How well do first-principles methods describe MnSb2O6 (P321)?

Lattice constant a
- calculated, PBE+U: 8.948 Å
- lab: 8.791 Å (trigonal chiral P321, single crystal, 2 K, single-crystal neutron diffraction)
- lab: 8.802 Å (diffraction)

Lattice constant c
- calculated, PBE+U: 4.805 Å
- lab: 4.724 Å (trigonal chiral P321, single crystal, 50 K, single-crystal neutron diffraction)
- lab: 4.723 Å (diffraction)
- lab: 4.718 Å (trigonal chiral P321, single crystal, 2 K, single-crystal neutron diffraction)

Volume
- calculated, PBE+U: 12.34 Å³/atom
- calculated, HSE06 hybrid DFT: 11.82 Å³/atom
- calculated, r²SCAN+U: 11.88 Å³/atom
- lab: 11.75 Å³/atom (diffraction)

Net moment
- calculated, r²SCAN+U: 0 μB/atom
- calculated, PBE+U: 0.185 μB/atom
- calculated, r2SCAN meta-GGA: 0.185 μB/atom
- calculated, HSE06 hybrid DFT: 0 μB/atom
- lab: 0.5444 μB (saturation moment per atom, trigonal chiral layered, powder, in a saturating field, 2.4 K, pulsed-field magnetisation)

Curie-Weiss temperature
- calculated, r²SCAN+U: -28 K
- lab: -19.6 K (from the magnetic susceptibility, on a powder)